{"compound": "GaO", "system": "(110) film, about 9 Å thick, with Al for the outermost Ga", "method": "HSE06", "remark": "doubtful: a missing or small moment may come from starting with too little spin, or none", "calculated band gap [eV]": 0.00}
{"compound": "ordered MgS0.5Te0.5", "space_group": "R3m", "method": "PBEsol", "calculated band gap [eV]": 1.38}
{"compound": "Cu2InFeSe4(100)", "space_group": "I-42m", "system": "11.3 Å film", "method": "r2SCAN", "calculated band gap [eV]": 0.00}
{"compound": "anti-PbCl2-type caesium sulfide", "method": "PBEsol", "calculated band gap [eV]": 2.24}
{"compound": "molybdenum monoarsenide(11-20)", "space_group": "P-6m2", "system": "8.3 Å film", "method": "HSE06", "calculated band gap [eV]": 0.00}
{"compound": "Ir2Bi2TeS", "space_group": "P21", "method": "PBEsol", "remark": "doubtful: the gap is so narrow that the bands may be crossed or inverted", "calculated band gap [eV]": 0.14}
{"compound": "BaFe2Si2", "space_group": "I4/mmm", "method": "LDA (VWN)", "calculated band gap [eV]": 0.00}
{"compound": "OsOCl2", "space_group": "Immm", "system": "two-dimensional crystal, 3 layers", "method": "r2SCAN+D3(BJ)", "calculated band gap [eV]": 0.00}
{"compound": "1T-cobalt diselenide", "system": "two-dimensional crystal, 2 layers", "method": "PBEsol+DMFT", "calculated band gap [eV]": 0.00, "experiment": "bulk CoSe2 (phase not stated): band gap = 0 eV (a metal, no gap)"}
{"compound": "Hf3C2(11-20)", "space_group": "R-3m", "system": "8.2 Å film", "method": "HISS", "calculated band gap [eV]": 0.00}
{"compound": "Rb2CdO2", "space_group": "Pbcn", "system": "(010) surface, 9.5 Å film", "method": "HSE06", "calculated band gap [eV]": 1.86}
{"compound": "Zr3TaSi2(110)", "space_group": "Fmm2", "system": "11.3 Å film", "method": "PBEsol", "calculated band gap [eV]": 0.00}
{"compound": "ordered In0.5Al0.5P0.25Sb0.25As0.5", "space_group": "Cmm2", "method": "TASK", "calculated band gap [eV]": 1.42}
{"compound": "La2Pd4P3(100)", "space_group": "I-4m2", "system": "6.2 Å film", "method": "HSE06", "calculated band gap [eV]": 0.00}
{"compound": "ordered ScSe0.8S0.2", "space_group": "Immm", "method": "HSE12s", "calculated band gap [eV]": 0.00}
{"compound": "scandium aluminate", "system": "thin (010)-oriented layer, about 8 Å thick (on the ordered crystal's own axes), with Ga for the outermost Sc", "method": "HISS+SOC", "calculated band gap [eV]": 5.36}
{"compound": "Th4PNAs2O2", "space_group": "Pm", "method": "r2SCANh", "calculated band gap [eV]": 1.34}
{"compound": "TiV2N", "space_group": "P4/nmm", "method": "HSE06", "calculated band gap [eV]": 0.00}
{"compound": "Cd2HfTiO6", "space_group": "R3", "method": "HLE17", "calculated band gap [eV]": 3.55}
{"compound": "BaCuBi(110)", "space_group": "I41md", "system": "6.6 Å film", "method": "HISS", "calculated band gap [eV]": 1.02}
{"compound": "MgAg2Cu", "space_group": "I4/mmm", "method": "PBEsol", "calculated band gap [eV]": 0.00}
{"compound": "YbGa(110)", "space_group": "Pm-3m", "system": "7.5 Å film", "method": "r2SCAN", "remark": "4f levels left out", "calculated band gap [eV]": 0.00}
{"compound": "In2CoNiSb2(11-20)", "space_group": "R3m", "system": "6.5 Å film", "method": "HSE06", "calculated band gap [eV]": 0.00}
{"compound": "MoZnInF6", "space_group": "P312", "method": "PBEsol", "calculated band gap [eV]": 1.51}
{"compound": "Ca2Zn3Ge(110)", "space_group": "Pmc21", "system": "11.4 Å film", "method": "HISS", "calculated band gap [eV]": 0.00}
{"compound": "Ge2Si3C3", "space_group": "Pm", "method": "PBEsol+D3(BJ)", "calculated band gap [eV]": 0.00}
{"compound": "MgZrIrAl(110)", "space_group": "F-43m", "system": "4.5 Å film", "method": "HSE06", "calculated band gap [eV]": 0.27}
{"compound": "VPd", "space_group": "P4/nmm", "system": "(100) surface, 13.8 Å film", "method": "HSE06", "calculated band gap [eV]": 0.00}
{"compound": "1T'-tungsten telluride", "space_group": "P21/m", "system": "two-dimensional crystal, 4 layers", "method": "r2SCAN+rVV10", "calculated band gap [eV]": 0.00, "experiment": "WTe2 (Pmn21): band gap = 0.07 eV (nanostructure, 1 layer, micro-focus laser ARPES at 30-40 K)"}
{"compound": "TeP2O6Cl2", "space_group": "P-3", "method": "rev-vdW-DF2", "calculated band gap [eV]": 3.67}
{"compound": "Y3AuAl3Si2", "space_group": "P-62m", "method": "HSE06", "calculated band gap [eV]": 0.00}
{"compound": "Y4Ag3Zn(110)", "space_group": "P4/mmm", "system": "12.6 Å film", "method": "r2SCAN", "calculated band gap [eV]": 0.00}